First-principles data

Compound; Space group; Case; Theory; Remark; Result; experimental value
CoSe; P63/mmc; -; r2SCAN; -; "C13 108.3 GPa; C33 189.5 GPa; C44 40.98 GPa; VRH Poisson's ratio 0.344; longitudinal acoustic velocity (polycrystalline average) 5.088 km/s; polycrystalline transverse sound velocity 2.482 km/s"; -
LiRhNiIn; F-43m; -; HSE06; -; bulk elastic modulus 126 GPa; -
Y2AlN3; Immm; +2.4% biaxial strain in the (010) plane; PBEsol; -; cell volume per atom 12.9 A^3/atom; -
ZrPtZn2; F-43m; -; HSE06; doubtful: it includes the strain energy of another functional's geometry; formation energy from the elements -0.70 eV/atom; -
CsRbGaInO4; P2/m; -; PBEsol; -; "polycrystalline transverse sound velocity 2.595 km/s; θD from elastic constants 350.8 K"; -
ordered GaSb0.2As0.8; I-4m2; -; MS-PBEl; -; cell volume per atom 24.5 A^3/atom; -
RuAsTe; P2_1/c; -; PBEsol; -; cell volume per atom 19.5 A^3/atom; -
HfPt2O6; P-31m; -; mBJ; doubtful; average electron effective mass 0.78 m_e; -
Mg5HgO6; P-3m1; -; r2SCAN; -; cell volume per atom 10.1 A^3/atom; -
MoO3; Pnna; -; r²SCAN+SOC; -; cell volume per atom 13.7 A^3/atom; MoO3 (Pnma): volume 12.68 Å³/atom (diffraction)
CdAlSbTe; R3m; -; r2SCAN; -; calculated Eg 1.43 eV; -
GeSi5; Cmc2_1; -; r2SCAN; -; "a-axis lattice constant 3.855 Å; unit-cell edge length b 10.77 Å; unit cell dimension c 12.73 Å; volumetric mass density 2.676 g/cm^3; ⟨dNN⟩ 2.354 Å"; -
Cu2Zn3; R-3m; -; PET-MAD-S 1.6 (machine-learned potential); -; bulk elastic modulus 111 GPa; -
LiBiW2O8; I-4; -; MACE-MPA-0 (machine-learned potential); -; lowest q = 0 optical phonon frequency ν_opt (minus sign if imaginary) -131.0 1/cm; -
HgCd3STe3; R3m; -; PET-OMAD-S+D3(BJ) (machine-learned potential); -; cell volume per atom 30.7 A^3/atom; -
Ga3GeSe2; Immm; -; r2SCAN; -; bulk elastic modulus 65 GPa; -
BaAg3Pb; Fmm2; -; PBEsol; -; cell volume per atom 26.0 A^3/atom; -
MnSnF6; P-1; -; HISS; -; cell volume per atom 16.3 A^3/atom; MnSnF6 (R-3): volume 14.93 Å³/atom (diffraction)
YTiNbIr2; I-4m2; -; PBEsol; -; "C33 245.0 GPa; C44 42.92 GPa; intraband plasma frequency ωp (isotropic average) 3.763 eV; free-carrier plasma energy in the ab plane 4.002 eV; c-axis Drude plasma frequency 3.232 eV; (ρλ)_avg over directions 14.24 10⁻¹⁶ Ω m²"; -
Au2Cu2SnSb; I4mm; -; LDA; -; density of states within about 0.2 eV of the Fermi energy 0.311 states/eV per atom; -
CuZrSn; P6_3mc; -; PET-OMat-S (machine-learned potential); -; "C44 73.92 GPa; VRH Poisson's ratio 0.250; longitudinal acoustic velocity (polycrystalline average) 4.801 km/s; polycrystalline transverse sound velocity 2.773 km/s; θD from elastic constants 343.2 K"; -
CoNi3Cu2Sn2; Fmmm; external pressure of 6 GPa; SCAN+rVV10; -; cell volume per atom 12.3 A^3/atom; -
Ta2Co; I4/mcm; (110) plane strained biaxially by +2%; PET-OMAD-S (machine-learned potential); -; cell volume per atom 15.3 A^3/atom; unstrained Ta2Co (I4/mcm): volume 15.49 Å³/atom (diffraction)
A15 Nb3Pt; -; -; vdW-DF-cx; -; formation energy from the elements -0.41 eV/atom; -